Simulation summary

When NbTaP2 (Imm2) is calculated with PBE (remark: without LO-TO splitting), the highest phonon wavenumber at q = 0 (without LO–TO splitting) is 391 cm-1.
We ran MACE-MPA-0+D3(BJ) (machine-learned potential) on Zn2CdMgO4 (Pm) and found that its G_Hill is 31.22 GPa, its Young's modulus (Voigt–Reuss–Hill average) is 85.96 GPa, its highest Γ-point phonon frequency of the simulation cell is 533.5 cm-1 and its ΔH_mix relative to MgZnO2 (Pmc21) and CdZnO2 (Pmc21) is 16.25 meV per atom.
When the Pb2SSe(11-20) surface (R-3m) (slab thickness = 8.5 Å) is calculated with PET-OMat-S (machine-learned potential), the surface energy is 0.24 J m-2.
When W2Se3S (Cm) is calculated with rev-vdW-DF2, the volume per atom is 20.1 A^3/atom.
When the GaIn2Te2Se(11-20) surface (P3m1) (slab thickness = 8.4 Å) is calculated with PBEsol, the surface energy is 0.27 J m-2.
When SnGeS2Se2 (P2/m) is calculated with PBE+D3(BJ) (remark: without LO-TO splitting), the highest phonon wavenumber at q = 0 (without LO–TO splitting) is 326 cm-1.
We ran MS2 on a (110) thin film of CdSe (~13 Å thick, outermost Se replaced by Te) and found that its conduction band minimum below the vacuum level is 4.30 eV.
When the (110) surface of HfZrC2 (P4/mmm) (7.0 Å film) is calculated with PET-OMat-S (machine-learned potential), the surface energy is 1.67 J m-2.
We ran HSE06@PBE on a (110) thin film of CdS (roughly 10 angstroms thick) and found that its VBM depth below vacuum is 6.60 eV.
We ran PBEsol on Cu_Pb in PbF2 (Immm) (biaxial ε∥ = +1.6% on (110), doping level 1/8) and found that its substitution energy is 3.52 eV.
When the CrTiCN(11-20) surface (R3m) (slab thickness = 4.4 Å) is calculated with PBEsol (remark: not the ground state), the mean density of states in a window of roughly ±0.2 eV centred on EF is 0.609 states/eV per atom, the electron spin polarization in an energy window around EF is 12.57 % and the largest local spin magnetic moment μ_spin is 0.900 Bohr magnetons.
We ran r2SCAN on the (1 0 0) surface plane of scrutinyite (PbO2) (slab thickness = 10.1 Å) and found that its calculated E_gap is 0.47 eV. Experiment gives bulk PbO2 (β, P42/mnm) an optical gap of 1.7 eV.
When the hexagonal ZnTe(11-20) surface (P63mc) (slab thickness = 6.5 Å) is calculated with HSE06, the calculated minimum direct band gap is 3.008 eV. Measurements on ZnTe (P63mc) find an optical gap of 3.13 eV (nanostructure, 1.5 nm, (11-20) face, UV-Vis absorption).
We ran PBE on Zr substituting for Sc in ScTaO4 (Pnc2) (1 in 4) (remark: doubtful: it includes the strain energy of another functional's geometry) and found that its substitution energy is 1.53 eV.
We ran PBE on Mg_i^0 in ZnMgO2 (Cmmm) (32-atom cell, μi = μi(pure element)) (remark: doubtful: it includes the strain energy of another functional's geometry) and found that its defect formation enthalpy ΔHf is 0.78 eV.
We ran GFN1-xTB (tight binding) on Ti2ZrHfS8 (P2) and found that its bulk modulus B0 is 74 GPa.
When Cl_Se (site 1 of 2) in Sn3S2Se4 (P-3m1) (1/16 substitution) is calculated with r2SCAN+D3(BJ), the lattice parameter a is 3.775 Å, the c lattice constant is 18.44 Å, the average nearest-neighbor distance at the 3-coordinate dopant site is 2.775 Å and the atomic volume change ΔΩ/Ω0 is 0.064 %.
We ran PET-OMat-S (machine-learned potential) on the SrGeMoO6(11-20) surface (P312) (slab thickness = 7.7 Å) and found that its surface energy is 0.72 J m-2.
We ran PBE+D3(BJ) on In_Mo in VMoS2Te2 (P-6m2) (1/4 substitution) and found that its lattice parameter a is 3.389 Å, its c lattice constant is 12.54 Å, its average nearest-neighbor distance at the 6-coordinate dopant site is 2.599 Å and its atomic volume change ΔΩ/Ω0 is 3.684 %.
We ran PET-MAD-S 1.6 (machine-learned potential) on WTa2CN2 (Amm2) and found that its bulk modulus B0 is 286 GPa.
When Ga2In2SbP3 (R3m) is calculated with PBE, the volume per atom is 25.9 A^3/atom.
When the (11-20) surface of KCaCO3F (P-6m2) (5.2 Å film) is calculated with LDA (remark: doubtful: it includes the strain energy of another functional's geometry), the surface energy is 0.63 J m-2.
When a (100) thin film of GeTe (~12 Å thick, outermost Ge replaced by Pb) is calculated with LDA (remark: doubtful), the work function Φ is 5.51 eV.
We ran HSE06@PBE on the SnGeO4(0 1 0) surface (Cmmm) (slab thickness = 10.0 Å) and found that its calculated E_gap is 2.22 eV.
When TiNbSrBaO6 (P4/nmm) is calculated with HSE06, the calculated E_gap is 0.00 eV.
When Nb2PbSrO6 (Fm-3m) is calculated with r2SCAN, the lattice parameter a is 8.095 Å.
We ran HSE06 on the Li2RbH3(11-20) surface (P-3m1) (slab thickness = 6.7 Å) (remark: doubtful: the cells may differ in a second way, such as a distortion that only some of them made, so their differences needn't come from the stated change) and found that its VBM depth below vacuum is 4.06 eV.
We ran r2SCAN on an isolated sheet of SnSb2Te4 and found that its VBM depth below vacuum is 4.82 eV.
We ran PBEsol on an isolated sheet of orthorhombic GeSe (4L) and found that its VBM depth below vacuum is 4.57 eV. Experimentally, GeSe (orthorhombic (GeS-type, Pnma)) has an ionisation energy of 5.47 eV (photoemission).
When NiSi2 (P-3m1) is calculated with SevenNet-l3i5 (machine-learned potential), the E_form is -0.14 eV/atom. When NiSi2 (Fm-3m) is measured, the formation enthalpy is -87.7 kJ/mol (thermochemical value of Oelsen and Samson-Himmelstjerna).
When an isolated sheet of rhombohedral WS2 (3L) is calculated with PBE+D3(BJ), the average nearest-neighbor distance is 2.409 Å, the distance between the outermost atomic planes is 15.27 Å and the average interlayer distance d is 6.058 Å.
When AuLi3S2 (Ibam) is calculated with PET-OMAD-S (machine-learned potential), the volume per atom is 16.6 A^3/atom. In experiments on AuLi3S2 (Ibam), the volume is 17.04 Å³/atom (153 K, diffraction).